Calculated properties

1. SOI2 (P2_1/m, #11): rVV10 atomic volume 29.8 Å3/atom
2. CaHf2Ir2 (I4/mmm, #139): rSCAN atomic volume 21.9 Å3/atom
3. IrAl2 (P-62m, #189): PBEsol atomic volume 14.4 Å3/atom
4. ditungsten nitride (P6_3/mmc, #194): WC atomic volume 12.1 Å3/atom
5. NaCaP (F-43m, #216): PBEsol atomic volume 25.2 Å3/atom
6. KCaAs (P4/nmm, #129): PBEsol atomic volume 32.6 Å3/atom
7. CaCr2As2 (P-3m1): PBEsol (remark: not the ground state) atomic volume 20.0 Å3/atom
8. Li2AlGaI8 (C2, #5), uniaxial strain ε = -0.75% along [001]: PBEsol atomic volume 38.8 Å3/atom
9. Au3Cu (I4/mmm, #139): optB88-vdW atomic volume 16.6 Å3/atom [expt.: Au3Cu (Pm-3m): volume = 17.07 Å³/atom (diffraction)]
10. Rh5Pb3 (Cmmm): r2SCAN atomic volume 17.2 Å3/atom
11. Pb4SnTe5 (R-3m, #166), -2% (0001) biaxial strain: MACE-MPA-0 (machine-learned potential) atomic volume 34.2 Å3/atom
12. Ti3Se2 (I4/mmm): r²SCAN+rVV10 atomic volume 18.6 Å3/atom
13. ZnRuGa (Cmcm, #63): r²SCAN-L atomic volume 14.1 Å3/atom
14. dhcp Pd (P63/mmc): r²SCAN+rVV10 atomic volume 14.7 Å3/atom [expt.: Pd (Fm-3m): volume = 14.71 Å³/atom (diffraction)]
15. Hf3MoRu2 (P4/mmm, #123): r2SCAN atomic volume 17.3 Å3/atom
16. nickel trialuminide (C2/m, #12), uniaxial strain ε = +2% along [100]: vdW-DF2 (remark: doubtful: it relaxed to a cell whose proportions differ from the given one's by over 8%) atomic volume 14.9 Å3/atom
17. Mg2AuAg (Fm-3m, #225): PBEsol atomic volume 17.4 Å3/atom
18. CsKMg2SbAs (Imm2, #44): PET-OMat-S+D3(BJ) (machine-learned potential) atomic volume 31.2 Å3/atom
19. AuNi3 (Pm-3m, #221): EAM (force field) atomic volume 12.4 Å3/atom
20. gamma-caesium lead iodide: HSE06 atomic volume 47.5 Å3/atom [expt.: volume = 44.51 Å³/atom (295 K, diffraction)]
21. BaMg (Pmma, #51): HSEsol atomic volume 40.8 Å3/atom
22. TaMoNb4W6 (I4/mmm, #139): PET-MAD-S 1.6 (machine-learned potential) atomic volume 16.8 Å3/atom
23. Ge3Al5 (Cmmm, #65): HISS+SOC (remark: doubtful: it relaxed to a cell whose proportions differ from the given one's by over 8%) atomic volume 16.9 Å3/atom
24. Hg2SnSiAs4 (I-4, #82): PET-OMAD-S (machine-learned potential) atomic volume 25.9 Å3/atom